NiAuSn8 [C222], +2% biaxial strain in the (001) plane | DFT-LDA | cell length a 6.463 Å | b 11.57 Å | c-axis length 6.273 Å | density 8.537 g/cm3 | average distance from each atom to its closest neighbor 2.701 Å | minimum first-shell coordination distance d_min of Ni 2.681 Å
Zn2MgO3 [Cmc21], under biaxial strain of +3% in the (001) plane | DFT (PBEsol) | cell length a 3.360 Å | b 17.34 Å | c-axis length 4.990 Å | density 4.640 g/cm3 | average distance from each atom to its closest neighbor 1.992 Å | minimum first-shell coordination distance d_min of Zn 1.988 Å
ordered PbS0.5Se0.5 [R-3m], uniaxial strain ∥ [0001]: +3% | DFT (PBE) | cell length a 4.274 Å | c-axis length 21.78 Å | density 7.597 g/cm3 | average distance from each atom to its closest neighbor 3.044 Å | minimum first-shell coordination distance d_min of Pb 3.024 Å | d_max from Pb to its first coordination shell 3.103 Å
Cu5Mg2 [I4/mmm], under biaxial strain of +1.5% in the (001) plane | DFT (PBE) | cell length a 3.114 Å | c-axis length 20.46 Å | density 6.135 g/cm3 | average distance from each atom to its closest neighbor 2.615 Å | minimum first-shell coordination distance d_min of Mg 2.718 Å | d_max from Mg to its first coordination shell 3.210 Å
Ru5Mo3 [Pmm2], under biaxial strain of +1.5% in the (001) plane | DFT (r2SCAN) | cell length a 2.807 Å | b 8.885 Å | c-axis length 4.675 Å | density 11.30 g/cm3 | average distance from each atom to its closest neighbor 2.703 Å | minimum first-shell coordination distance d_min of Mo 2.694 Å
alpha-lithium aluminate [R-3m], under biaxial strain of -1% in the (0001) plane | DFT (PBE) | cell length a 2.797 Å | c-axis length 14.37 Å | density 3.374 g/cm3 | average distance from each atom to its closest neighbor 1.966 Å | minimum first-shell coordination distance d_min of Al 1.918 Å | d_max from Al to its first coordination shell 1.918 Å; vs measured: unstrained LiAlO2 (α, R-3m): a = 2.799, c = 14.18 Å, density = 3.401 g/cm³
Zr3O [R32] | DFT-LDA | cell length a 5.545 Å | c-axis length 30.66 Å | density 7.071 g/cm3 | average distance from each atom to its closest neighbor 2.228 Å | minimum first-shell coordination distance d_min of Zr 2.227 Å | d_max from Zr to its first coordination shell 2.235 Å
CrLaGe3 [P63/mmc], spin-paired calculation | DFT (PBE) | cell length a 6.230 Å | c-axis length 5.638 Å | density 7.165 g/cm3 | average distance from each atom to its closest neighbor 2.623 Å; vs measured: CrLaGe3 (hexagonal perovskite, P63/mmc): a = 6.169, c = 5.752 Å (5 K, neutron powder diffraction)
Zn3Cd4SeTe6 [R3m] | DFT (PBE) | cell length a 4.505 Å | c-axis length 77.57 Å | density 5.445 g/cm3 | average distance from each atom to its closest neighbor 2.719 Å
Fe3GaO6 [R3], +0.5% biaxial strain in the (0001) plane | DFT (PBE) | cell length a 5.072 Å | c-axis length 13.76 Å | density 5.415 g/cm3 | average distance from each atom to its closest neighbor 1.942 Å | minimum first-shell coordination distance d_min of Fe 1.930 Å | d_max from Fe to its first coordination shell 2.169 Å
boron nitride [Fmm2], uniaxial strain ∥ [010]: -1% | rev-vdW-DF2 | cell length a 2.513 Å | b 6.492 Å | c-axis length 4.344 Å | density 2.326 g/cm3 | average distance from each atom to its closest neighbor 1.449 Å | minimum first-shell coordination distance d_min of N 1.449 Å; vs measured: unstrained BN (cubic, zincblende, F-43m): density = 3.48 g/cm³ (theoretical density)
ScIn2YN4 [P3m1], +3% biaxial strain in the (11-20) plane | DFT (r2SCAN) | cell length a 3.710 Å | c-axis length 11.29 Å | density 5.336 g/cm3 | average distance from each atom to its closest neighbor 2.168 Å | minimum first-shell coordination distance d_min of In 2.198 Å | d_max from In to its first coordination shell 2.233 Å
RhIr [Pmmm] | DFT (r2SCAN) | cell length a 2.707 Å | b 3.831 Å | c-axis length 8.116 Å | density 17.47 g/cm3 | average distance from each atom to its closest neighbor 2.699 Å
Ga2Al3P4As [R3m] | DFT (r2SCAN) | cell length a 3.896 Å | c-axis length 47.70 Å | density 3.331 g/cm3 | average distance from each atom to its closest neighbor 2.375 Å
CuSrO2 [Cmcm], under biaxial strain of -1% in the (001) plane | DFT (PBE) | cell length a 3.613 Å | b 16.03 Å | c-axis length 4.015 Å | density 5.230 g/cm3 | average distance from each atom to its closest neighbor 2.032 Å | minimum first-shell coordination distance d_min of O 1.892 Å; vs measured: CuSrO2 (orthorhombic, zigzag Cu-O chains, Cmcm): a = 3.574, b = 16.332, c = 3.911 Å (powder X-ray diffraction, on the paper's own axes); unstrained CuSrO2 (Cmcm): density = 5.32 g/cm³ (single crystal, X-ray density)
NbTi2N3 [I4/mmm] | DFT (r2SCAN) | cell length a 3.047 Å | c-axis length 12.89 Å | density 6.401 g/cm3 | average distance from each atom to its closest neighbor 2.110 Å | minimum first-shell coordination distance d_min of Nb 2.155 Å | d_max from Nb to its first coordination shell 2.184 Å
CrTlRb2F6 [Fm-3m] | PBE+U | cell length a 9.208 Å
titanium orthosilicate [C2], under biaxial strain of +1.5% in the (001) plane | DFT (PBEsol) | cell length a 5.682 Å | b 9.842 Å | c-axis length 8.942 Å | density 1.859 g/cm3 | average distance from each atom to its closest neighbor 1.671 Å | minimum first-shell coordination distance d_min of Ti 1.799 Å
EuTmB12 [P4/mmm] | PBE+U | cell length a 5.837 Å | c-axis length 4.123 Å
Zr6CN5 [C2/m] | DFT (PBE) | cell length a 10.32 Å | b 4.616 Å | c-axis length 6.529 Å | density 7.084 g/cm3 | average distance from each atom to its closest neighbor 2.294 Å | lattice angle β of the conventional cell 108.4 deg
AuAg2In2 [Aea2] | DFT (PBEsol) | cell length a 7.449 Å | b 5.775 Å | c-axis length 9.574 Å | density 10.36 g/cm3 | average distance from each atom to its closest neighbor 2.746 Å
Ga4Te2SeS [P3m1] | PBE+D3(BJ) | cell length a 3.900 Å | c-axis length 32.16 Å | density 5.058 g/cm3 | average distance from each atom to its closest neighbor 2.499 Å | minimum first-shell coordination distance d_min of S 2.441 Å | d_max from S to its first coordination shell 2.442 Å
AlB5N5P [P3m1] | r²SCAN+D3(BJ) | cell length a 2.594 Å | c-axis length 18.88 Å | density 2.748 g/cm3 | average distance from each atom to its closest neighbor 1.616 Å
GeSi2N4 [P21/m] | DFT (PBE) | cell length a 7.793 Å | b 2.985 Å | c-axis length 7.824 Å | density 3.881 g/cm3 | average distance from each atom to its closest neighbor 1.758 Å | lattice angle β of the conventional cell 119.7 deg
Zn2CdMgO4 [Pmm2], under biaxial strain of -3% in the (100) plane | DFT-LDA | cell length a 3.373 Å | b 6.398 Å | c-axis length 4.461 Å | density 5.718 g/cm3 | average distance from each atom to its closest neighbor 1.957 Å | minimum first-shell coordination distance d_min of O 1.927 Å
Th2S3-type titanium(III) oxide [Pnma], under biaxial strain of +1% in the (001) plane | DFT (PBE) | cell length a 7.957 Å | b 2.881 Å | c-axis length 8.133 Å | density 5.120 g/cm3 | average distance from each atom to its closest neighbor 2.050 Å | minimum first-shell coordination distance d_min of O 2.005 Å; vs measured: Ti2O3 (Pnma): a = 7.825, b = 2.851, c = 8.097 Å (powder, X-ray diffraction, on the paper's own axes); unstrained Ti2O3 (trigonal, R-3c): density = 4.6 g/cm³
TaSi3C4 [P3m1] | DFT (PBE) | cell length a 3.165 Å | c-axis length 10.62 Å | density 5.648 g/cm3 | average distance from each atom to its closest neighbor 1.928 Å | minimum first-shell coordination distance d_min of Ta 2.045 Å | d_max from Ta to its first coordination shell 2.176 Å
ordered In0.5Ga0.5Sb [P3m1] | DFT (PBE) | cell length a 4.533 Å | c-axis length 7.476 Å | density 5.343 g/cm3 | average distance from each atom to its closest neighbor 2.745 Å | minimum Ga–neighbor distance d_min 2.704 Å
ordered GaSe0.5S0.5 [P63mc], under biaxial strain of -1% in the (0001) plane | r²SCAN+D3(BJ) | cell length a 3.629 Å | c-axis length 15.86 Å | density 4.598 g/cm3 | average distance from each atom to its closest neighbor 2.381 Å | minimum first-shell coordination distance d_min of Ga 2.343 Å | d_max from Ga to its first coordination shell 2.430 Å
FeKSiO4 [Pna21] | PBE+U | cell length a 8.694 Å | b 9.422 Å | c-axis length 5.491 Å; vs measured: a = 8.58 Å (powder X-ray diffraction, on the paper's own axes)
alpha-lead(II) oxide | PBE+D3(BJ) | cell length a 4.031 Å | c-axis length 4.984 Å | density 9.153 g/cm3 | average distance from each atom to its closest neighbor 2.338 Å | minimum first-shell coordination distance d_min of Pb 2.338 Å | d_max from Pb to its first coordination shell 2.338 Å; vs measured: a = 3.967, c = 4.994 Å (30 K, diffraction), density = 9.3 g/cm³ (litharge (tetragonal))
GaInSSe [P-6m2] | PBE+D3(BJ) | cell length a 3.823 Å | c-axis length 16.00 Å | density 4.847 g/cm3 | average distance from each atom to its closest neighbor 2.495 Å